First-principles data

According to PET-MAD-S 1.6+D3(BJ) (machine-learned potential), monoclinic Ba₆S₅ (space group C2/m) has a K0 of 41 GPa.
According to HSEsol, tetragonal InGa₂P₃ (space group I4̄m2) (biaxially strained by +3% in the (001) plane) has a theoretical min. direct gap of 1.612 eV.
At the MACE-MPA-0 (machine-learned potential) level, orthorhombic TaNb₅AsBi₅ (space group Imm2) shows a heat of formation of 0.23 eV per atom.
At the DFT (r2SCAN) level, Au3In (space group Pmmn) (at 6 GPa) shows a D_calc of 16.60 g/cm³ and a (V − V0)/V0 of -4.134 %.
At the r²SCAN+D3(BJ) level, monoclinic thionyl dichloride (space group P2₁/m) (remark: doubtful) shows a me* of 2.59 m_e.
According to MS-PBEl, PdAuZn (space group I4mm) (+1.5% biaxial strain in the (001) plane) has a near-Fermi-level density of states (DOS, window half-width ≈ 0.2 eV) of 0.303 states/eV per atom, an average band velocity magnitude at EF of 8.638 10⁵ m/s, an E_strained − E_unstrained of 2.538 meV per atom and an average in-plane stress (tensile positive) of 1.357 GPa.
According to DFT (r2SCAN), monoclinic CsKNa₃H₅ (space group Cm) has a D_calc of 2.032 g/cm³, an average nearest-neighbor distance ⟨dNN⟩ of 2.492 angstrom, a cell parameter a of 12.17 angstrom, a unit-cell edge length b of 3.628 angstrom, a length of lattice vector c of 10.03 angstrom and an interaxial angle β in the conventional cell of 114.8 deg.
At the DFT (r2SCAN) level, tetragonal ordered Sc₀.₅Al₀.₅N (space group P4̄m2) (under 6 GPa pressure) shows a cell parameter a of 3.225 angstrom, a length of lattice vector c of 4.616 angstrom, a D_calc of 3.458 g/cm³, an average nearest-neighbor distance ⟨dNN⟩ of 1.947 angstrom, a shortest Sc nearest-neighbour distance of 2.062 angstrom and a maximum distance from Sc to its first-shell neighbors of 2.062 angstrom.
At the DFT (PBEsol) level, K2MgZnAs2 (space group P-4m2) shows a C33 of 38.93 GPa, a C44 of 14.90 GPa, a Poisson's ratio (Hill) of 0.226, a longitudinal wave speed cL in a polycrystal of 3.967 km s⁻¹, a polycrystalline shear wave velocity of 2.361 km s⁻¹ and a Debye temperature derived from elastic moduli of 266.4 K.
At the HISS level, Cd2SSe (space group I41/amd) shows a theoretical min. direct gap of 1.950 eV.
At the CHGNet 0.3.0 (machine-learned potential) level, cubic ZnPd₂Cu (space group Fm3̄m) shows a mean atomic volume of 14.1 Å^3/atom.
According to HSEsol+SOC, tetragonal Ni₂AuCd (space group P4/mmm) (uniaxial [100] strain of +1%) has a theoretical Eg of 0.00 eV.
According to hybrid DFT (HSE06), Cd2Sn2As2BiSb (space group C2) (+1.2% uniaxial strain along [100]) has an E_strained − E_unstrained of 0.743 meV per atom and a uniaxial stress (tension positive) of 0.600 GPa.
According to hybrid DFT (HSE06), cubic Sr₆SnS₈ (space group Fm3̄m) has a theoretical min. direct gap of 2.118 eV and a mh* (harmonic average over directions) of 0.647 m_e.
According to r²SCAN+rVV10, monoclinic Sr₂MgI₆ (space group C2/m) has a mh* (harmonic average over directions) of 0.798 m_e.
According to hybrid DFT (HSE06), monoclinic Zr₄Sc₂C₃ (space group C2/m) has a heat of formation of -0.71 eV per atom.
At the DFT (PBEsol) level, YGaOSe2 (space group P4/nmm) shows a heat of formation of -1.80 eV per atom.
According to DFT (PBEsol), tetragonal silver metaborate (space group I4̄2d) has a mean long-wavelength refractive index of 2.198.
According to DFT (r2SCAN), Cs4PdPtH4 (space group Cmmm) has a theoretical Eg of 1.48 eV.
At the MS1 level, orthorhombic RuIn₂ (space group Fddd) shows a near-Fermi-level density of states (DOS, window half-width ≈ 0.2 eV) of 0.121 states/eV per atom.
At the DFT (r2SCAN) level, monoclinic Ti₄C₃ (space group C2/m) (at the lattice parameters of V₄C₃) shows a resistivity ρ at 300 K of 14.9 micro-ohm cm.
According to DFT (LDA), tetragonal Mg₅Pd (space group P4/mmm) has a heat of formation of -0.25 eV per atom.
According to HSE06+D3, monoclinic Mg₂ZnI₆ (space group C2/m) has a mean atomic volume of 34.6 Å^3/atom.
At the MACE-MPA-0 (machine-learned potential) level, cubic Ti₃Rh (space group Fm3̄m) (remark: not the ground state; without LO-TO splitting) shows a top zone-centre optical mode of 207 cm^-1.
At the hybrid DFT (HSE06) level, Sn4CdSeTe4 (space group R3m) (on the lattice of Sn4GeSeTe4) shows a theoretical min. direct gap of 0.396 eV.
At the DFT (PBEsol) level, orthorhombic magnesium tantalate (space group Imm2) shows a lowest optical phonon frequency at Γ (imaginary shown as negative) of 91.85 cm^-1.
According to DFT (LDA), cubic WRu (space group Pm3̄m) (at the lattice parameters of TiRu) has a near-Fermi-level density of states (DOS, window half-width ≈ 0.2 eV) of 1.949 states/eV per atom and an average band velocity magnitude at EF of 3.546 10⁵ m/s.
According to optB88-vdW, orthorhombic Sc₂WN₄ (space group Fddd) has a theoretical Eg of 0.76 eV.
At the BLYP level, tetragonal Hf₂VPd₂ (space group I4/mmm) shows a magnetic moment per atom of 0.49 μ_B/atom.
At the PET-MAD-S 1.6 (machine-learned potential) level, ZrTiN2 (space group P-6) shows a heat of formation of -1.64 eV per atom.
Measurements on CdSe (P63mc) find a volume of 28.05 Å³/atom (diffraction). At the DFT (PBEsol) level, wurtzite CdSe (space group P63mc) shows a mean atomic volume of 28.1 Å^3/atom.
At the hybrid DFT (HSE06) level, rhombohedral TiNb₂B₆ (space group R3̄m) shows a near-Fermi-level density of states (DOS, window half-width ≈ 0.2 eV) of 0.208 states/eV per atom, an arithmetic mean of the Voigt and Reuss shear moduli of 255.4 GPa, an E_Hill of 596.4 GPa, a C11 of 673.5 GPa, a C12 of 101.5 GPa and a C13 of 161.8 GPa.